First-principles data

According to r²SCAN+D4, Br3 I2 Si2 [No. 2] has a V/N of 37.9 Å³ per atom.
As measured, Bi1 F6 Na1 (R-3) has a volume of 16.36 Å³/atom (diffraction). According to GGA-PBE, Bi1 F6 Na1 [No. 148] has a V/N of 18.9 Å³ per atom.
At the r²SCAN level, B5 Mn3 W2 [No. 63] shows a V/N of 9.4 Å³ per atom.
At the r²SCAN level, Al2 C1 N1 Ti4 [No. 164] shows a V/N of 13.5 Å³ per atom.